Calculated properties

With PBE, we obtain for HTaO$_{3}$ in R3c, rhombohedral a mean electron effective mass of 0.55 m_e.
With SevenNet-l3i5 (machine-learned potential), we obtain for Mg$_{4}$SnGe in P4/mmm, tetragonal a shear modulus (Hill average) of 15.56 GPa, a Young's modulus (Hill average) of 41.91 GPa, an elastic constant C11 of 66.71 GPa, an elastic constant C12 of 32.95 GPa, an elastic constant C13 of 37.14 GPa and an elastic constant C33 of 63.17 GPa.
Calculations on a free-standing 2D crystal of HfSeTe with LDA (remark: doubtful) yield an electron affinity of 5.41 eV.
With r2SCAN, we obtain for Pt8Ge3Si5 in Pm a volume of 15.6 Å³/atom.
Calculations on IrMnS$_{4}$ in P2$_{1}$/c, monoclinic with PW91 (remark: doubtful) yield a density of states within about 0.4 eV of the Fermi level of 0.155 states/eV per atom.
With PBE, we obtain for Ba3TiSn2O9 in P-3m1 a mean electron effective mass of 0.35 m_e.
With PBEsol, we obtain for InGaAlAs$_{3}$ in Pmn2$_{1}$, orthorhombic (remark: doubtful: it includes the strain energy of another functional's geometry) an energy relative to the Cm order with 71% unlike pairs of -1.648 meV/atom.
Calculations on Pb2ScNbO6 in P4/mmm with LDA (remark: doubtful) yield a hole mass (harmonic mean over directions) of 0.463 m_e.
Calculations on MoIrGe$_{2}$ in P2$_{1}$, monoclinic (-2.4% biaxial strain parallel to (001)) with MS2 yield a density of states within about 0.2 eV of the Fermi level of 0.567 states/eV per atom.
With vdW-DF-cx, we obtain for ZrTaSi$_{2}$ in Pmc2$_{1}$, orthorhombic (remark: doubtful: it includes the strain energy of another functional's geometry) a formation energy of -0.68 eV/atom.
With BLYP, we obtain for LaAuAl$_{3}$ in I4mm, tetragonal a lowest optical phonon at the zone centre (negative if imaginary) of 68.89 cm⁻¹.
Calculations on manganese selenide in Fm$\bar{3}$m, cubic (at 3 gigapascals) with r2SCAN yield a density of states within about 0.2 eV of the Fermi level of 0.147 states/eV per atom, a spin polarisation near the Fermi level of 26.38 % and a largest spin moment on one atom of 4.488 μB.
Calculations on LaCa in P4/mmm, tetragonal with SevenNet-0 (machine-learned potential) yield a lowest optical phonon at the zone centre (negative if imaginary) of 67.39 cm⁻¹.
With r2SCAN, we obtain for vacancy-ordered double perovskite cesium zirconium iodide (remark: doubtful) a hole mass (harmonic mean over directions) of 0.937 m_e.
With mBJ, we obtain for Al$_{2}$PAs in R3m, rhombohedral a computed smallest direct gap of 2.847 eV.
Calculations on a free-standing 2D crystal of WMoS$_{4}$ (ε$_{yy}$ = +2%, other strain components zero, y in-plane and ⊥ shortest lattice vector) with MS2 yield an electron affinity of 4.48 eV.
Calculations on GeSiO$_{4}$ in Cmmm, orthorhombic with LDA yield a computed smallest direct gap of 2.791 eV.
With PBE, we obtain for Na3CuCl4 in P-43m (remark: without LO-TO splitting) a highest zone-center phonon frequency of 206 cm-1.
With HSE06@PBE, we obtain for Na$_{3}$SI in R3, rhombohedral (constrained to the Ag$_{3}$SI lattice) a computed smallest direct gap of 4.020 eV.
Calculations on Pb$_{2}$SnI$_{6}$ in P$\bar{3}$m1, trigonal (+3% biaxial strain parallel to (0001)) with LDA yield a volume of 38.6 Å³/atom.
Calculations on Ba$_{2}$LaNbO$_{6}$ in C2/m, monoclinic (+0.75% biaxial strain parallel to (010)) with r2SCAN yield a lattice constant a of 10.61 Å, a lattice constant b of 6.049 Å, a lattice constant c of 6.214 Å, a density of 6.138 g/cm³, a mean distance to the nearest neighbour of 2.188 Å and a shortest distance from La to its first shell of neighbours of 2.385 Å.
Calculations on Sc$_{2}$PBr in P4/mmm, tetragonal with PBEsol yield a lattice constant a of 4.698 Å, a lattice constant c of 3.268 Å, a density of 4.623 g/cm³, a mean distance to the nearest neighbour of 2.861 Å, a shortest distance from Sc to its first shell of neighbours of 2.861 Å and a longest distance from Sc to its first shell of neighbours of 2.861 Å.
Calculations on Ge13C3 in Cm with PET-OMat-S (machine-learned potential) yield a formation energy of 0.43 eV/atom.
Calculations on Zr$_{8}$Co$_{3}$Cu in C222, orthorhombic with PBE yield a largest spin moment on one atom of 0.000 μB.
Calculations on SnPt$_{2}$Te$_{6}$ in P$\bar{3}$m1, trigonal with LDA yield a density of states within about 0.2 eV of the Fermi level of 0.478 states/eV per atom.
With PBEsol, we obtain for Ge$_{7}$C in P3m1, trigonal (shear strain of +3% between the [0001] and [1$\bar{1}$00] directions) a mean distance to the nearest neighbour of 2.279 Å, a shortest distance from C to its first shell of neighbours of 1.991 Å and a longest distance from C to its first shell of neighbours of 2.016 Å.
With MACE-MPA-0 (machine-learned potential), we obtain for NiAs-type vanadium phosphide in P6$_{3}$/mmc, hexagonal a formation energy of -0.82 eV/atom. When VP (P63/mmc) is measured, the formation enthalpy is -255.2 kJ/mol (298 K, relative to red phosphorus).
With PBE, we obtain for MnAs in P63/mmc a net magnetic moment of 1.30 μB/atom. In experiments on MnAs (P63/mmc), the saturation moment per atom is 1.7 μB (hexagonal NiAs-type, single crystal, 0 K, magnetization).
Calculations on Cu$_{2}$SnO$_{4}$ in I$\bar{4}$2m, tetragonal with PBEsol+U yield a volume of 12.0 Å³/atom.
With MACE-MPA-0 (machine-learned potential), we obtain for MnFe$_{3}$ in C2/m, monoclinic (-0.75% uniaxial strain parallel to [100]) a volume of 10.7 Å³/atom.
With revPBE+D3(BJ), we obtain for CuSbPCl in P3m1, trigonal (-2.25% biaxial strain in (0001), no Poisson relaxation) a computed smallest direct gap of 0.790 eV.
With PBEsol, we obtain for WGe in P213 (on the lattice of RuGe) a mean distance to the nearest neighbour of 2.442 Å and a mean distance from the W site to its 13 nearest neighbours of 2.764 Å.